Calculated properties

[PET-OMat-S (machine-learned potential)] Sc2Ag2CdMgTe6 [P1, no. 1]: volume = 35 Å³/atom
[DFT-r2SCAN] CaSbN [P21/m, no. 11] (remark: without LO-TO splitting): highest zone-center phonon frequency = 632 cm-1
[DFT-PBEsol] Pt3Ru3MoTa [P-6m2, no. 187]: formation energy = -0.4 eV/atom
[PET-MAD-S 1.6 (machine-learned potential)] RuW2Ta3 [P3m1, no. 156]: shear modulus (Hill average) = 85.23 GPa, Young's modulus (Hill average) = 224.8 GPa, elastic constant C11 = 315.9 GPa, elastic constant C12 = 151.4 GPa, elastic constant C13 = 148.1 GPa, elastic constant C33 = 338.1 GPa
[DFT-HSE06] MgP2 [I4122, no. 98], in the unit cell of MgAs2: computed band gap = 1.8 eV
[DFT-r2SCAN] CdSbP [I212121, no. 24], in the unit cell of CdAsP: mean distance to the nearest neighbour = 2.523 Å, mean distance from the Sb site to its 2 nearest neighbours = 2.515 Å
[r2SCAN+D3(BJ)-ATM] In6NP2As3 [P3m1, no. 156], ε_biax = -1% in the (0001) plane: energy relative to the unstrained cell = 2.139 meV/atom, mean in-plane stress, positive in tension = -1.389 GPa
[DFT-r2SCAN] HfPt2Cu [P4/mmm]: lowest optical phonon at the zone centre (negative if imaginary) = 93.34 cm⁻¹, resistivity from phonons at 300 K (in the basal plane) = 47.49 μΩ cm, resistivity from phonons at 300 K (along c) = 13.35 μΩ cm, electron-phonon coupling constant λ = 0.392, electrons' mean free path at 300 K = 5.684 nm
[rev-vdW-DF2] PdMoHf2 [P4/mmm, no. 123]: computed band gap = 0.0 eV
[DFT-HSE06] NiMoZrSi3 [Amm2, no. 38]: formation energy = -0.5 eV/atom
[DFT-HSE06] AgCNS [Pnnm, no. 58], ε_biax = -0.75% in the (001) plane (remark: without LO-TO splitting): highest zone-center phonon frequency = 2253 cm-1; vs measured: unstrained AgCNS (C2/c): highest zone-centre phonon 2150 cm⁻¹ (powder, Raman)
[DFT-r2SCAN] In3Ag2Ir [P2/m, no. 10]: volume = 19 Å³/atom